{"compound": "R8 silicon", "space_group": "R-3, rhombohedral", "system": "under biaxial strain of +1% in the (0001) plane", "lab value": "unstrained Si (diamond cubic, Fd-3m): highest zone-centre phonon 520 cm⁻¹ (single crystal, micro-Raman)", "method": "SevenNet-0 (machine-learned potential)", "remark": "without LO-TO splitting", "highest Γ-point phonon frequency [cm-1]": 332}
{"compound": "Cs2Ge2Cl3Br3", "space_group": "P-4m2", "method": "SCAN", "theoretical band gap Eg [eV]": 1.00}
{"compound": "monoclinic ordered Mg0.5Cd0.5CuO2", "space_group": "Pm, monoclinic", "system": "ordering with Pm symmetry, 62% of pairs unlike", "method": "PBEsol", "remark": "doubtful", "density of electronic states g(E) within roughly 0.4 eV on either side of the Fermi level [states/eV per atom]": 0.562, "degree of spin polarisation around EF [%]": -29.58}
{"compound": "rhombohedral lithium tantalate", "space_group": "R-3c, rhombohedral", "lab value": "LiTaO3 (R3c): band gap 4.8 eV", "method": "HSE06+D3(BJ)", "theoretical band gap Eg [eV]": 4.83}
{"compound": "monoclinic yttrium indium aluminum nitride YInAlN3", "space_group": "C2/m, monoclinic", "method": "PET-OMAD-S (machine-learned potential)", "V/N [Å^3/atom]": 11.9}
{"compound": "orthorhombic chromium gallium boride Cr3GaB4", "space_group": "Pmmm, orthorhombic", "method": "LDA", "V/N [Å^3/atom]": 8.3}
{"compound": "novgorodovaite (CaCH2O3Cl)", "system": "under biaxial strain of -1% in the (001) plane", "lab value": "unstrained CaCH2O3Cl (C2/m): volume 11.88 Å³/atom (diffraction)", "method": "r2SCAN", "V/N [Å^3/atom]": 11.6}
{"compound": "otavite (CdCO3)", "space_group": "R-3c", "system": "-0.75% biaxial strain in the (10-10) plane", "method": "PET-OMAD-S (machine-learned potential)", "strain energy per atom [meV/atom]": 0.549, "average in-plane stress (tensile positive) [GPa]": -1.006}
{"compound": "triclinic lanthanum lutetium scandium oxide La4LuSc3O12", "space_group": "P-1, triclinic", "system": "+2% axial strain in the [001] direction", "method": "r2SCAN", "longest La bond length in the first coordination shell [angstrom]": 3.051, "mean transverse strain ε_trans [%]": -0.546}
{"compound": "Rb2PtCl4", "space_group": "P4/mmm", "system": "+1% uniaxial strain along [110]", "method": "PBEsol", "V/N [Å^3/atom]": 32.2}
{"compound": "PbTiCl6", "space_group": "R3", "system": "+3% biaxial strain in the (0001) plane", "method": "rev-vdW-DF2", "strain energy per atom [meV/atom]": 5.330, "average in-plane stress (tensile positive) [GPa]": 1.014}
{"compound": "wurtzite magnesia", "system": "lattice fixed to that of ZnO", "lab value": "unstrained MgO (periclase, Fm-3m): bulk modulus 160.3 GPa", "method": "PBEsol", "compression modulus [GPa]": 124}
{"compound": "cubic rubidium tungsten chloride Rb2WCl6", "space_group": "Fm-3m, cubic", "method": "PET-OMAD-S (machine-learned potential)", "longitudinal acoustic velocity (polycrystalline average) [km/s]": 2.491, "shear sound speed (polycrystalline) [km/s]": 1.470, "elastic-constant Debye temperature TD [K]": 162.6}
{"compound": "perovskite-type BInSc3", "lab value": "volume 18.96 Å³/atom (diffraction)", "method": "PBEsol", "V/N [Å^3/atom]": 19.9}
{"compound": "orthorhombic CMg2Na2Se", "space_group": "Pmm2, orthorhombic", "system": "lattice fixed to that of Na2Mg2CTe", "method": "PBEsol", "mean nearest-neighbor separation [angstrom]": 2.521, "average nearest-neighbor distance at the 3-coordinate Se site [angstrom]": 2.727}
{"compound": "tetragonal intermetallic Hf5V4Fe11", "space_group": "I4/m, tetragonal", "method": "PBE", "V/N [Å^3/atom]": 13.7}